compound & space group & theory & result & experiment \\
\hline
aluminum selenide & Cc & r2SCAN+rVV10 and r2SCAN & C44 23.2 GPa; C55 21.6 GPa; C66 26.8 GPa; C15 8.9 GPa; C25 -9.5 GPa; C35 -2.9 GPa & - \\
tetragonal lead titanate & P4mm & r2SCAN & C11 220 GPa; C12 101 GPa; C13 65.2 GPa; C33 45.3 GPa; C44 51.1 GPa; C66 103 GPa & C11 235 GPa (single crystal, Brillouin scattering), C12 90 GPa (tetragonal), C13 70 GPa (tetragonal), C33 60 GPa (single crystal, Brillouin scattering), C44 65 GPa (perovskite, 300 K, Brillouin scattering), C66 104 GPa (Brillouin scattering) \\
GaLaSe2 & Cm & r2SCAN+rVV10 and r2SCAN & C46 1.4 GPa & - \\
ordered Sc0.25Ga0.75N & Cm & r2SCAN & C44 70.1 GPa; C55 76.9 GPa; C66 75.5 GPa; C15 2.4 GPa; C25 -6.9 GPa; C35 -5.6 GPa & - \\
SmZrF7 & P21 & r2SCAN & C44 23.6 GPa; C55 21.9 GPa; C66 76.2 GPa; C15 6.1 GPa; C25 10.8 GPa; C35 -7.7 GPa & - \\
antimony tetroxide & Pna2_1 & r2SCAN & C11 211 GPa; C12 71.8 GPa; C13 37.9 GPa; C22 178 GPa; C23 59.9 GPa; C33 233 GPa & - \\
stannite CuInS4Zn2 & I-42m & r2SCAN & C11 101 GPa; C12 63.7 GPa; C13 64.4 GPa; C33 102 GPa; C44 45.2 GPa; C66 42.9 GPa & - \\
BeO3Zn2 & Imm2 & r2SCAN & C11 246 GPa; C12 76.0 GPa; C13 131 GPa; C22 311 GPa; C23 159 GPa; C33 236 GPa & - \\
sodium uranyl tricarbonate & Cc & r2SCAN & C44 11.1 GPa; C55 13.6 GPa; C66 32.8 GPa; C15 -3.6 GPa; C25 -4.0 GPa; C35 -6.1 GPa & - \\
LaYO2(O2) & Cm & r2SCAN & C46 13.0 GPa & - \\
MgO10V4 & Amm2 & r2SCAN+U and HSE06 & C11 166 GPa; C12 104 GPa; C13 31.0 GPa; C22 194 GPa; C23 41.2 GPa; C33 88.5 GPa & - \\
K2O3Pb2 & I2_13 & r2SCAN & C11 43.2 GPa; C12 15.2 GPa; C44 16.2 GPa & - \\
Bi5Gd3O12 & I-43m & r2SCAN and HSE06 & C11 133 GPa; C12 33.2 GPa; C44 35.1 GPa & - \\
Ba2Nb2O7 & Cmc21 & r2SCAN & C44 23.2 GPa; C55 82.3 GPa; C66 55.6 GPa & - \\
indium metaphosphate & Cc & r2SCAN & C11 114 GPa; C12 37.0 GPa; C13 19.7 GPa; C22 107 GPa; C23 32.7 GPa; C33 70.8 GPa & - \\
Be3Ge3Mn4O12Se & P-43n & r2SCAN+U and HSE06 & C11 151 GPa; C12 91.8 GPa; C44 47.4 GPa & - \\
C3H5CdNO2S & P212121 & r2SCAN+rVV10 and r2SCAN & C44 12.8 GPa; C55 15.9 GPa; C66 26.2 GPa & - \\
SrCaZnP2 & Cmc21 & r2SCAN & C11 132 GPa; C12 39.0 GPa; C13 29.7 GPa; C22 101 GPa; C23 39.6 GPa; C33 65.9 GPa & - \\
Cu2RbTaTe4 & Ama2 & r2SCAN+rVV10 and r2SCAN & C11 47.4 GPa; C12 9.6 GPa; C13 13.3 GPa; C22 33.2 GPa; C23 17.7 GPa; C33 57.8 GPa & - \\
ordered MgSn0.5Si0.5P2 & I-4 & r2SCAN & C11 106 GPa; C12 51.2 GPa; C13 58.0 GPa; C33 88.3 GPa; C44 47.5 GPa; C66 40.5 GPa & - \\
ordered Sn0.25Ge0.75Se & Pm & r2SCAN+rVV10 and r2SCAN & C44 17.3 GPa; C55 19.0 GPa; C66 37.5 GPa; C15 -0.7 GPa; C25 0.5 GPa; C35 1.5 GPa & - \\
Ge2MgNa4Se6 & C2 & r2SCAN & C11 63.4 GPa; C12 15.6 GPa; C13 17.2 GPa; C22 62.5 GPa; C23 14.7 GPa; C33 51.4 GPa & - \\
Bi6ZnO8(SO4)2 & C2 & r2SCAN & C11 75.3 GPa; C12 25.4 GPa; C13 44.7 GPa; C22 96.1 GPa; C23 28.0 GPa; C33 117 GPa & - \\
MnOSe6Y4 & P6_3mc & r2SCAN and PBEsol+U & C11 113 GPa; C12 55.7 GPa; C13 49.8 GPa; C33 149 GPa; C44 31.5 GPa & - \\